Computed values

Task: estimate the optB86b-vdW result for a (110)-oriented B2 AuMg surface [Pm3̄m, no. 221] (13.8 Å slab).
Answer: work function 4.26 eV

Task: estimate the DFT-PBE result for a (010)-oriented TiIrO₄ surface [Cmmm, no. 65] (13.0 Å slab).
Answer: work function 5.96 eV

Task: estimate the DFT-PBEsol result for a two-dimensional crystal of GeTeSe.
Answer: work function 5.20 eV

Task: estimate the DFT (LDA) result for a (100) film of NiSi (about 8 Å thick, with Al for the outermost Si).
Answer: work function 4.32 eV

Q: What does DFT-PBEsol give for the (100) surface of Co2PtAl [I4/mmm] (3.6 Å film)?
A: The work function is 4.75 eV.

Task: estimate the WC result for a (110)-oriented Cr₃Te surface [Fm3̄m, no. 225] (8.3 Å slab) (remark: doubtful).
Answer: work function 3.87 eV

Task: estimate the DFT-PBEsol result for a (101̄0)-oriented Ti₂CN surface [R3̄m, no. 166] (5.2 Å slab).
Answer: work function 3.98 eV

Task: estimate the DFT-PBE result for the (100) surface of B2Te5 [I4/m] (4.0 Å film).
Answer: work function 5.20 eV

Task: estimate the DFT-PBE result for a (100)-oriented TaW surface [Cmmm, no. 65] (9.7 Å slab).
Answer: work function 4.00 eV

Q: What does DFT-PBE give for a (100) film of CoB (about 8 Å thick, with Ni for the outermost Co)?
A: The work function is 4.55 eV.

Q: What does DFT-r2SCAN give for a (100)-oriented Hf₃ZrTi₂N₆ surface [C2/m, no. 12] (4.7 Å slab)?
A: The work function is 3.30 eV.

Q: What does DFT (LDA) give for the (111) surface of Ta [Im-3m] (4.7 Å film)?
A: The work function is 3.99 eV.
In experiments on it, the work function is 4 eV (single crystal, (111) face, linear temperature fit extrapolated to 0 K, thermionic emission).

Task: estimate the DFT-PBE result for a (001)-oriented rutile-type WO₂ surface (6.8 Å slab).
Answer: work function 4.06 eV
When WO2 (P21/c) is measured, the work function is 4.95 eV.

Task: estimate the HSEsol result for a (010)-oriented InSe surface [Pnnm, no. 58] (5.6 Å slab).
Answer: work function 4.83 eV
In experiments on InSe (R3m), the work function is 4.5 eV ((001) face, XPS secondary-electron cutoff).

Q: What does DFT (LDA) give for a two-dimensional crystal of 1T-TiSe₂ [P3̄m1, no. 164] (1-layer-thick film) (remark: doubtful)?
A: The work function is 5.58 eV.

Task: estimate the PBE+D3(BJ) result for a two-dimensional crystal of La₂PI₂ [P3̄m1, no. 164] (1-layer-thick film).
Answer: work function 4.30 eV

Q: What does rev-vdW-DF2 give for a (100)-oriented ordered PdGe₀.₅Si₀.₅ surface [Pmn2₁, no. 31] (6.9 Å slab)?
A: The work function is 4.70 eV.

Q: What does MS2 give for a (100)-oriented GaBi surface [P4/nmm, no. 129] (9.3 Å slab)?
A: The work function is 4.12 eV.

Q: What does DFT-PBEsol give for a (001)-cut slab of In (approximately 11 Å thick, with Sn on the outermost In sites)?
A: The work function is 4.17 eV.

Q: What does DFT-PBEsol give for a (112̄0)-oriented CGeSi₆ surface [P3m1, no. 156] (5.5 Å slab)?
A: The work function is 4.89 eV.

Task: estimate the DFT (LDA) result for a two-dimensional crystal of FeSe [P4/nmm, no. 129] (1-layer-thick film) (remark: doubtful).
Answer: work function 4.60 eV
Experimentally, FeSe (P4/nmm) has a work function of 5.05 eV (on the (001) face, by laser photoemission, on a cleaved crystal).

Task: estimate the DFT-PBEsol result for the (100) surface of WRuO4 [Cmmm] (13.5 Å film).
Answer: work function 5.68 eV

Q: What does DFT-r2SCAN give for a (101̄0)-oriented Au₂CuSn₃ surface [P3̄m1, no. 164] (7.4 Å slab)?
A: The work function is 4.32 eV.

Q: What does PBEsol+D3(BJ) give for a two-dimensional crystal of InSbTe₃ [R3m, no. 160] (thickness of 2 layers) (remark: doubtful)?
A: The work function is 4.61 eV.